Compound  Symmetry  Case  Functional  Remark  Result  measured
TlBi(AsO4)2  No. 119  -  r2SCAN+rVV10  -  ρ_calc 7.05 g/cm^3; signed distance to the hull of all other phases (positive above) 50 meV/atom; atomisation energy per atom 4.12 eV/atom  -
monoclinic LaTaO4  P21/c  -  r2SCAN+U, scaled to measurement  -  Mn⁴⁺ ²E emission energy (r2SCAN+U) 1.79 eV  -
Cs3Ag3I2Br4  No. 119  element: Ag, temperature: 600, vacancies: 0  PET-MAD corrected by r2SCAN+rVV10, by classical dynamics  the mean slope of a curved Arrhenius plot  activation energy for Ag diffusion in the perfect crystal from MD with a DFT-corrected potential 0.11 eV  -
CaAu12Pb3Bi2  Imm2  -  r²SCAN  -  ρ_calc 14.75 g/cm^3; signed distance to the hull of all other phases (positive above) 26 meV/atom; atomisation energy per atom 3.29 eV/atom; DOS(E_F) 0.34 per eV per atom  -
half-Heusler YAuPb  -  -  r²SCAN  -  volume per atom 26 Å³/atom  volume 25.39 Å³/atom (diffraction)
Er2Fe2Tl  No. 65  -  r²SCAN  4f moments left out  largest atomic magnetic moment 2.54 Bohr magnetons; magnetic polarization J 0.44 T; magnitude of the spin polarisation P at the Fermi energy 25 %; energy of the lowest non-ferromagnetic order relative to the ferromagnetic state 10.8 meV per magnetic atom  -
Nb3Os2CuSn3  No. 44  -  r²SCAN  -  E_f -0.2 eV/atom  -
SnSe:Tl ([Tl] = 10^19.3 cm⁻³, growth temperature 490 °C, anion share 1)  -  -  VASP (PBEsol)  in holes, at the solubility limit  base-10 logarithm of the doping limit per cm³ 20.87  -
W2NiB2  No. 71  (112) slab, nonmagnetic calculation  r²SCAN  -  workfunction 5.0 eV  -
CdZrMo2S6  No. 193  -  r²SCAN  -  calculated direct band gap 0.60 eV  -
millerite (nickel monosulfide)  No. 160  (02-21) slab, nonmagnetic calculation  GGA-PBE  -  surface energy γ 0.5 J m⁻²  -
NC–Si(NH)–O–Si–Cl dimers at +1% strain  -  -  r2SCAN ΔSCF with a full core hole  -  N 1s BE shift -0.78 eV; ΔE_B(Si 2p) of the right atom 1.68 eV  -